LaH3O3 (P63/m): calculated and measured properties

Lattice constant a
- calculated, LDA: 6.38 Å
- experiment: 6.529 Å (hexagonal)
- experiment: 6.531 Å (hexagonal)
- experiment: 6.542 Å (powder XRD)
- experiment: 6.529 Å (hexagonal, powder XRD)

Density
- calculated, LDA: 4.776 g/cm³
- experiment: 4.445 g/cm³ (hexagonal)
- experiment: 4.45 g/cm³ (hexagonal)
- experiment: 4.44 g/cm³
- experiment: 4453 kg/m³, or 4.453 g/cm³ (hexagonal)

Lattice constant c
- calculated, LDA: 3.747 Å
- experiment: 3.86 Å (hexagonal)
- experiment: 3.854 Å
- experiment: 3.858 Å (hexagonal, X-ray diffraction)

Formation energy
- calculated, MACE-MPA-0 (machine-learned potential): -2.113 eV/atom
- calculated, LDA: -2.253 eV/atom
- experiment: -1416 kJ/mol, or -2.096 eV/atom (formation enthalpy, powder, 298.15 K, solution calorimetry)